Lattice constant a, by material and method

### PdP3 (Im-3)
| source | value | notes |
|---|---|---|
| r²SCAN | 8.18 Å | calculated |
| experiment | 7.705 Å | skutterudite, X-ray powder diffraction |

### NdPd3S4 (Pm-3n)
| source | value | notes |
|---|---|---|
| GGA-PBEsol | 6.621 Å | calculated |
| experiment | 6.686 Å | powder |

### Gd3WO6Cl3 (P63/m)
| source | value | notes |
|---|---|---|
| PBE+U | 9.244 Å | calculated |
| experiment | 9.126 Å | single crystal, single-crystal XRD |

### Ba3BPO7 (P63mc)
| source | value | notes |
|---|---|---|
| r²SCAN | 5.521 Å | calculated |
| experiment | 5.49 Å | - |